{"compound": "GeSiN2O", "space_group": "P21", "system": "B-for-Si substitution, 25% B", "method": "DFT-LDA", "net spin moment of the cell [μB]": 0.997, "largest spin moment on one atom [μB]": 0.289}
{"compound": "MgRuSn4", "space_group": "I4/mcm", "system": "Zn substituting for Mg, 1 in 4", "method": "BLYP", "remark": "doubtful", "density of states within about 0.4 eV of the Fermi level [states/eV per atom]": 0.248}
{"compound": "MoAs (molybdenum monoarsenide)", "space_group": "P63/mmc", "system": "(11-20)-oriented surface, 8.3 Å film", "method": "GGA-PBEsol", "density of states within about 0.2 eV of the Fermi level [states/eV per atom]": 0.665}
{"compound": "WP (tungsten phosphide)", "space_group": "P-6m2", "system": "neutral W vacancy, 36-atom cell", "method": "r²SCAN", "mean outward shift of the defect site's first shell of neighbours [Å]": -0.047, "largest shift of a host atom [Å]": 0.052}
{"compound": "lonsdaleite (carbon)", "space_group": "P63/mmc", "system": "(10-11)-oriented surface, 4.8 Å film, hydrogen-capped", "method": "PBE+D3", "remark": "doubtful: it includes the strain energy of another functional's geometry", "surface energy relative to the bulk and H2 molecules [J/m²]": -0.894}
{"compound": "CuAg3In4S8", "space_group": "Pm", "method": "SevenNet-0+D3(BJ) (machine-learned potential)", "highest zone-centre vibration of the computed cell [cm⁻¹]": 328.7, "energy of mixing from AgInS2 and CuInS2 in the Ama2 structure [meV/atom]": 5.900}
{"compound": "HgZn2S3", "space_group": "P63mc", "system": "neutral Zn vacancy (site 1 of 2), 36-atom cell", "method": "GGA-PBE", "remark": "doubtful", "net spin moment of the cell [μB]": 0.498, "largest spin moment on one atom [μB]": 0.047}
{"compound": "LiI (lithium iodide)", "space_group": "P63mc", "system": "Se-for-I substitution, 1 in 18", "method": "PBE0", "computed widest gap near the Fermi level [eV]": 3.676, "computed gap between filled and empty levels [eV]": 2.406, "net spin moment of the cell [μB]": 1, "largest spin moment on one atom [μB]": 0.488, "lab value": "LiI (P63mc): optical gap 6.12 eV (film, exciton spectrum)"}
{"compound": "half-Heusler hafnium nickel tin", "system": "Al-for-Sn substitution, 1 in 8", "method": "GGA-PBE", "lattice constant a [Å]": 6.099, "mean distance from the doped site to its 4 nearest neighbours [Å]": 2.598, "change in volume per atom [%]": -0.774}
{"compound": "ScInGaN3", "space_group": "P21/m", "method": "MACE-MPA-0+D3(BJ) (machine-learned potential)", "formation energy [eV per atom]": -0.70}
{"compound": "rutile SnO2", "space_group": "P42/mnm", "system": "(001) surface, 6.4 Å film", "method": "vdW-DF-cx", "ionization energy [eV]": 6.71, "lab value": "SnO2 (P42/mnm): ionisation energy 7.9 eV (valence band maximum relative to vacuum)"}
{"compound": "Ta2AsP", "space_group": "P-6m2", "method": "GGA-PBE", "bulk modulus [GPa]": 187}
{"compound": "alpha-quartz silicon dioxide(0001)", "space_group": "P3121", "system": "7.3 Å film", "method": "GGA-PBE", "ionization energy [eV]": 8.64, "lab value": "SiO2 (amorphous): ionisation energy 9.4 eV"}
{"compound": "ZrTiSi4", "space_group": "F222", "system": "Al-for-Si substitution (next to 9 Si, 2 Ti and 3 Zr), 1 in 24", "method": "GGA-PBEsol", "density of states within about 0.4 eV of the Fermi level [states/eV per atom]": 0.380}
{"compound": "KLiAg6Se4", "space_group": "Cm", "method": "r²SCAN+rVV10", "remark": "doubtful: it includes the strain energy of another functional's geometry", "formation energy [eV per atom]": -0.40}
{"compound": "MgCd2ZnS4", "space_group": "Pm", "method": "r²SCAN+D4", "mean electronic relative permittivity": 4.935, "long-wavelength refractive index (mean over directions)": 2.221}
{"compound": "IrRhAl2(110)", "space_group": "P4/mmm", "system": "10.5 Å film", "method": "PET-OMat-S (machine-learned potential)", "surface energy [J/m²]": 1.76}
{"compound": "Fe2VN3", "space_group": "P3m1", "system": "Mn-for-vanadium substitution, 1 in 4", "method": "GGA-PBEsol", "substitution energy [eV]": 0.92}
{"compound": "CuGaI2Br2", "space_group": "C2/m", "method": "DFT-LDA", "remark": "doubtful: it includes the strain energy of another functional's geometry", "formation energy [eV per atom]": -0.71}
{"compound": "GaInPSb", "space_group": "R3m", "system": "(11-20) surface, 8.5 Å film", "method": "GGA-PBEsol", "surface energy [J/m²]": 0.58}
{"compound": "Ba2SrTi3O9", "space_group": "P4mm", "system": "neutral Ba vacancy (site 1 of 2), 30-atom cell, from the pure elements", "method": "AM05", "remark": "doubtful: it includes the strain energy of another functional's geometry", "formation energy [eV]": 9.16}
{"compound": "NbP", "space_group": "I41md", "system": "(110) surface, 8.2 Å film", "method": "GGA-PBEsol", "work function [eV]": 4.01}
{"compound": "CdZnTeSe", "space_group": "Pmm2", "method": "r²SCAN", "remark": "doubtful: it includes the strain energy of another functional's geometry", "energy of mixing from CdZnTe2 and CdZnSe2 in the P-4m2 structure [meV/atom]": 19.39}
{"compound": "In2AlAs2Sb", "space_group": "Imm2", "system": "(100) surface, 4.4 Å film", "method": "GGA-PBE", "computed smallest direct gap [eV]": 1.321}
{"compound": "In4AlP5(100)", "space_group": "I-4", "system": "9.3 Å film", "method": "PBE+D3(BJ)", "computed band gap [eV]": 1.06, "lab value": "Al0.2In0.8P (P63mc): band gap 1.8 eV (nanostructure, 300 K, broad cathodoluminescence peak assigned to the shell)"}
{"compound": "SnGe2N4", "space_group": "Cc", "system": "Fe-for-Ge substitution (site 2 of 2), 12.5% Fe", "method": "r²SCAN", "lattice constant a [Å]": 6.947, "lattice constant b [Å]": 10.08, "lattice constant c [Å]": 6.099, "mean distance from the doped site to its 4 nearest neighbours [Å]": 1.961, "change in volume per atom [%]": 0.959}
{"compound": "Rb2PtI6 (rubidium hexaiodoplatinate)", "space_group": "Fm-3m", "system": "neutral I self-interstitial, 36-atom cell", "method": "GGA-PBE", "remark": "doubtful: the moment doesn't fit the electron count, so bands are partly filled on this k-mesh", "net spin moment of the cell [μB]": 1.458, "largest spin moment on one atom [μB]": 0.492}
{"compound": "InBP2(11-20)", "space_group": "P3m1", "system": "5.5 Å film", "method": "GGA-PBEsol", "remark": "doubtful", "work function [eV]": 5.10}
{"compound": "PdNiAlBi(100)", "space_group": "Pmn21", "system": "6.3 Å film", "method": "GGA-PBE", "mean distance to the nearest neighbour [Å]": 2.515, "distance between the film's outermost nuclei [Å]": 4.885, "shortest distance between two atoms [Å]": 2.408}
{"compound": "Sb4SeTe5", "space_group": "P-1", "system": "Bi-for-Sb substitution (next to 2 Se and 4 Te), 1 in 12", "method": "GGA-PBE", "computed widest gap near the Fermi level [eV]": 0.283, "computed gap between filled and empty levels [eV]": 0.283}
{"compound": "AlGaNP", "space_group": "P3m1", "method": "GGA-PBEsol", "bulk modulus [GPa]": 110}
{"compound": "ScSi2NbO8", "space_group": "I-4m2", "system": "In substituting for Si (site 2 of 2), 1 in 6", "method": "GGA-PBE", "substitution energy [eV]": 7.55}